At the HSE06 level, TlHf3V8O24 (P1) shows an atomic volume of 14.2 Å^3/atom.
According to HSE06, yttrium scandium oxide (Y3ScO6) (No. 206) has an atomic volume of 14.1 Å^3/atom.
According to PBEsol, tantalum aluminum germanide (TaAlGe) (No. 63) has an atomic volume of 16.1 Å^3/atom.
At the r²SCAN+rVV10 level, rubidium scandium telluride (RbSc15Te16) (No. 164) shows an atomic volume of 26.4 Å^3/atom.
At the r²SCAN level, gallium zirconium fluoride (GaZrF7) (No. 4) shows an atomic volume of 12.3 Å^3/atom.
At the r²SCAN level, iridium copper germanide (Ir2Cu3Ge2) (No. 72) shows an atomic volume of 13.3 Å^3/atom.
At the r²SCAN level, Ir4Ga3Al intermetallic (No. 229) shows an atomic volume of 13.7 Å^3/atom.
According to r²SCAN+rVV10, strontium calcium beryllium oxide (SrCaBe2O4) (No. 4) has an atomic volume of 10.9 Å^3/atom.
According to r²SCAN+rVV10, CsTa4Ni20Cu4Te4 (No. 123) has an atomic volume of 15.7 Å^3/atom.
At the r²SCAN level, Cu2Ga3Al3TeS9 (No. 1) shows an atomic volume of 21.1 Å^3/atom.
According to r²SCAN, Y6Pt7Cu intermetallic (No. 148) has an atomic volume of 20.4 Å^3/atom.
According to r²SCAN, Ga2HfSe2S2 (No. 160) has an atomic volume of 24.7 Å^3/atom.
According to r²SCAN+rVV10, Cs3Sr2Ni8Ge8 (P4/mmm) has an atomic volume of 23.3 Å^3/atom.
At the r²SCAN+rVV10 level, BiSc4IrSb4I30 (No. 1) shows an atomic volume of 39.9 Å^3/atom.
At the r²SCAN+rVV10 level, Mg3In2Cl8 (P63mc) shows an atomic volume of 27.0 Å^3/atom.
According to r²SCAN, Ag8In3 (C2/m) has an atomic volume of 18.5 Å^3/atom.
According to r²SCANh, wurtzite BAs (No. 186) has an atomic volume of 13.6 Å^3/atom. When BAs (F-43m) is measured, the volume is 13.63 Å³/atom (diffraction).
According to r²SCAN, barium niobium technetium oxide (BaNbTcO7) (No. 148) has an atomic volume of 15.4 Å^3/atom.
According to r²SCAN, Ga4C3 (R-3m) has an atomic volume of 12.3 Å^3/atom.
According to r²SCAN+rVV10, AgGa5Se8 (P1) has an atomic volume of 24.4 Å^3/atom.
According to r²SCAN, ThPt12 intermetallic (No. 166) has an atomic volume of 17.4 Å^3/atom.
According to r²SCAN, Ta (No. 65) has an atomic volume of 18.5 Å^3/atom. As measured, Ta (P-421m) has a volume of 18.44 Å³/atom (295 K, diffraction).
At the r²SCAN level, Ag3NbSe4 (P-42m) (no spin) shows an atomic volume of 27.0 Å^3/atom.
At the r²SCAN level, copper beryllium aluminum oxide (CuBe2AlO4) (No. 164) shows an atomic volume of 8.3 Å^3/atom.
According to r²SCAN+rVV10, indium gallium aluminum arsenide (In3Ga3Al2As8) (No. 217) has an atomic volume of 24.5 Å^3/atom.
At the r²SCAN level, rhenium boride (ReB) (No. 62) shows an atomic volume of 9.9 Å^3/atom.
At the r²SCAN+rVV10 level, NaTaTe2 (P31m) shows an atomic volume of 25.9 Å^3/atom.
At the PBEsol level, lutetium hafnium nitride (LuHfN2) (No. 166) shows an atomic volume of 12.1 Å^3/atom.
According to r²SCAN+rVV10, Mo3AsTe3 (No. 176) has an atomic volume of 22.2 Å^3/atom.
According to r²SCAN, nickel tin antimonide (Ni4SnSb12) (No. 204) has an atomic volume of 23.3 Å^3/atom.
According to r²SCAN, AcCo2Al9 intermetallic (No. 191) has an atomic volume of 17.4 Å^3/atom.
At the r²SCAN+rVV10 level, sodium bismuth sulfide (NaBiS2) (No. 67) shows an atomic volume of 23.3 Å^3/atom.